DFT results

Al₂RhLi (Fm3̄m)
functional: DFT-PBEsol
density of states within about 0.2 eV of the Fermi level: 0.369 states/eV per atom
mean Fermi velocity: 8.198 10⁵ m/s

MgZnSn2O6 (R3)
functional: r2SCAN+rVV10
bulk modulus: 169 GPa

Sr2VMoO6 (Fm-3m)
functional: PBEsol+U
remark: not the ground state; doubtful
density of states within about 0.2 eV of the Fermi level: 0.358 states/eV per atom

ordered TlCl₀.₅Br₀.₅ (R3̄m)
functional: WC
remark: doubtful
mean electron mass: 0.31 m_e

Ni₃TeO₆ (R3)
functional: DFT-PBEsol
energy of formation: -0.89 eV/atom
expt.: formation enthalpy -1265 kJ/mol (powder, 298 K, transpiration vapour pressure)

PtNa₂O₃ (Fddd), -2% biaxial strain in the (001) plane
functional: DFT-PBE
lattice constant a: 6.337 Å
lattice constant b: 8.889 Å
lattice constant c: 19.27 Å
density: 7.077 g/cm³
mean distance to the nearest neighbour: 2.142 Å
shortest distance from O to its first shell of neighbours: 2.066 Å
expt.: PtNa2O3 (Fddd): a = 6.282, b = 9.062, c = 18.838 Å (diffraction, on the paper's own axes)

GePb2C2 (R3m), at 3 GPa
functional: rVV10
density of states within about 0.2 eV of the Fermi level: 0.350 states/eV per atom

ordered CdS₀.₅Se₀.₅ (R3m)
functional: PW91
volume: 27.9 Å³/atom

SnTiBa₂O₆ (Pmm2), +1.5% uniaxial strain along [001]
functional: PET-OMat-S (machine-learned potential)
energy relative to the unstrained cell: 1.281 meV/atom
uniaxial stress, positive in tension: 1.899 GPa

AgPb2 (P6/mmm)
functional: WC
density of states within about 0.2 eV of the Fermi level: 0.518 states/eV per atom
mean Fermi velocity: 8.365 10⁵ m/s

AlIn₂NAs₂ (P3m1)
functional: DFT-PBEsol
volume: 22.1 Å³/atom

open-framework Si (Si24), -3.6% uniaxial strain along [010], other dimensions held
functional: HSE06@PBE
calculated smallest direct gap: 0.930 eV
expt.: unstrained Si (Cmcm): smallest direct gap 1.39 eV (powder, optical absorption edge)